DFT results

We ran DFT-r2SCAN on tetragonal ordered Hf0.5Zr1.5Pd (space group No. 99) and found that its elastic stiffness c33 is 157.1 GPa, its elastic stiffness c44 is 66.34 GPa, its VRH Poisson's ratio is 0.323, its polycrystalline longitudinal sound velocity is 4.692 km/s, its aggregate shear-wave velocity VS is 2.401 km/s and its θD^el is 295.8 K.
When rhombohedral ordered Hf0.75Zr0.25Se2 (space group No. 166) is calculated with r2SCAN+D3(BJ), the elastic stiffness c33 is 34.57 GPa, the elastic stiffness c44 is 4.40 GPa, the ΔE_mix vs. R-3m ZrSe2 and R-3m HfSe2 is 0.601 meV per atom and the VRH Poisson's ratio is 0.272.
We ran HISS on tetragonal RuPb2 (space group No. 140) and found that its elastic stiffness c33 is 170.6 GPa, its elastic stiffness c44 is 34.07 GPa, its frequency of the highest optical mode at Γ in the computed cell is 194.2 cm⁻¹, its VRH Poisson's ratio is 0.315, its polycrystalline longitudinal sound velocity is 3.539 km/s and its aggregate shear-wave velocity VS is 1.839 km/s.
We ran DFT-PBEsol on rhombohedral Lu6IrO12 (space group No. 148) and found that its elastic stiffness c33 is 267.9 GPa, its elastic stiffness c44 is 80.35 GPa, its frequency of the highest optical mode at Γ in the computed cell is 695.5 cm⁻¹, its highest spin moment of any atom is 1.275 Bohr magnetons, its VRH Poisson's ratio is 0.307 and its polycrystalline longitudinal sound velocity is 5.059 km/s.
We ran DFT-PBEsol on rhombohedral Ti3Cu3S8 (space group No. 166) and found that its elastic stiffness c33 is 162.1 GPa, its elastic stiffness c44 is 18.46 GPa, its VRH Poisson's ratio is 0.371, its polycrystalline longitudinal sound velocity is 5.821 km/s, its aggregate shear-wave velocity VS is 2.634 km/s and its θD^el is 343.6 K.
When tetragonal HfTa4Si3 (space group No. 140) is calculated with DFT-PBEsol, the elastic stiffness c33 is 321.1 GPa, the elastic stiffness c44 is 74.32 GPa, the VRH Poisson's ratio is 0.285, the polycrystalline longitudinal sound velocity is 5.154 km/s, the aggregate shear-wave velocity VS is 2.828 km/s and the θD^el is 373.2 K.
When CaTi2Ir2 (space group I4/mmm) is calculated with DFT-PBEsol, the elastic stiffness c33 is 220.9 GPa, the elastic stiffness c44 is 37.73 GPa, the VRH Poisson's ratio is 0.381, the polycrystalline longitudinal sound velocity is 4.523 km/s, the aggregate shear-wave velocity VS is 1.985 km/s and the θD^el is 250.1 K.
We ran DFT-r2SCAN on Zr3Ti3CoSe2 (space group P-62m) and found that its elastic stiffness c33 is 231.5 GPa, its elastic stiffness c44 is 98.40 GPa, its VRH Poisson's ratio is 0.262, its polycrystalline longitudinal sound velocity is 6.024 km/s, its aggregate shear-wave velocity VS is 3.423 km/s and its θD^el is 438.2 K.
We ran DFT-PBEsol on hexagonal CaCu2Ge (space group No. 194) and found that its elastic stiffness c33 is 88.52 GPa, its elastic stiffness c44 is 21.33 GPa, its VRH Poisson's ratio is 0.264, its polycrystalline longitudinal sound velocity is 4.559 km/s, its aggregate shear-wave velocity VS is 2.583 km/s and its θD^el is 326.2 K.
We ran DFT-PBEsol on tetragonal MnCo3 (space group No. 139) (remark: doubtful) and found that its elastic stiffness c33 is 335.3 GPa, its elastic stiffness c44 is 210.5 GPa, its highest spin moment of any atom is 2.177 Bohr magnetons, its VRH Poisson's ratio is 0.200, its polycrystalline longitudinal sound velocity is 6.644 km/s and its aggregate shear-wave velocity VS is 4.068 km/s. Experiment gives Co0.75Mn0.25 (alloy, Fm-3m) an ordered moment of 0.6 μB (for Co, average moment).
We ran DFT-PBEsol on rhombohedral La2NiCuO6 (space group No. 148) and found that its elastic stiffness c33 is 300.1 GPa, its elastic stiffness c44 is 71.59 GPa, its VRH Poisson's ratio is 0.365, its polycrystalline longitudinal sound velocity is 5.841 km/s, its aggregate shear-wave velocity VS is 2.691 km/s and its θD^el is 404.6 K.
When In3GaP2Sb2 (space group R3m) is calculated with DFT-PBEsol, the elastic stiffness c33 is 107.1 GPa, the elastic stiffness c44 is 23.47 GPa, the VRH Poisson's ratio is 0.289, the calculated Vickers hardness (empirical relation) is 4.061 GPa, the polycrystalline longitudinal sound velocity is 4.146 km/s and the aggregate shear-wave velocity VS is 2.258 km/s.